{"formula": "tetragonal Pd2AuGa2", "sg": "P4/mbm", "xc": "DFT-r2SCAN", "formation energy from the elements [eV/atom]": -0.49}
{"formula": "orthorhombic RbCuO2", "sg": "Cmcm", "case": "(100) surface, film 12.1 angstroms in thickness", "xc": "DFT (LDA)", "conduction band minimum below the vacuum level [eV]": 3.51}
{"formula": "orthorhombic ordered Mg0.25Zn0.75Se0.125S0.375Te0.5", "sg": "Fmm2", "xc": "DFT-r2SCAN", "volume per atom [Å³/atom]": 25.2}
{"formula": "cubic Ba2RuH6", "sg": "Fm-3m", "case": "neutral Ru vacancy (V_Ru), 36-atom simulation cell, with respect to the elemental phases", "xc": "MACE-MPA-0 (machine-learned potential)", "energy of formation [eV]": 4.35}
{"formula": "orthorhombic Ti6RuCu5", "sg": "Cmm2", "case": "(010) surface, film 6.5 angstroms in thickness", "xc": "DFT-HSE06", "workfunction [eV]": 4.19}
{"formula": "trigonal Sn6Ge5Si", "sg": "P3m1", "case": "Al substituting for Ge (Al_Ge) (site 2 of 5), substitution level 1/15", "xc": "DFT-r2SCAN", "N(E) within ~0.4 eV of EF [states/eV per atom]": 0.097}
{"formula": "Pt2Si", "sg": "I4/mmm", "xc": "DFT-r2SCAN", "a-axis lattice constant [Å]": 3.933, "c lattice constant [Å]": 5.995, "experiment": "a = 3.933, c = 5.91 Å"}
{"formula": "tetragonal NbPt9Zn2", "sg": "P4/mmm", "case": "neutral Pt vacancy (V_Pt) (site 4 of 4), 24-atom simulation cell, with respect to the elemental phases", "xc": "PET-OMat-S (machine-learned potential)", "energy of formation [eV]": 1.57}
{"formula": "cubic BaSrHfNbO6", "sg": "F-43m", "xc": "PBEsol+DMFT", "maximum long-time d-shell magnetic moment in the paramagnetic phase [μ_B]": 0.364, "instantaneous d-shell moment (maximum over sites) [μ_B]": 1.479}
{"formula": "trigonal ordered In2.5Al0.5N2P", "sg": "P3m1", "xc": "DFT-HSE06", "N(E) within ~0.4 eV of EF [states/eV per atom]": 0.062, "shear modulus (VRH average) [GPa]": 39.83, "polycrystalline Young's modulus (Hill) [GPa]": 106.5, "elastic tensor component C11 [GPa]": 157.2, "elastic tensor component C12 [GPa]": 82.31, "elastic tensor component C13 [GPa]": 74.52}
{"formula": "orthorhombic PtAg2Cu3", "sg": "Pmmm", "case": "Cd substituting for Ag (Cd_Ag), substitution level 1/12", "xc": "DFT-r2SCAN", "substitution energy [eV]": -0.52}
{"formula": "orthorhombic ordered Mg0.4Zn0.6S0.2Se0.8", "sg": "Imm2", "case": "Cu substituting for Mg (Cu_Mg) (next to 4 Se), substitution level 1/10", "xc": "DFT-PBEsol", "net magnetic moment of the simulation cell (spin only) [μ_B]": 0.999, "maximum site-projected spin moment [μ_B]": 0.280}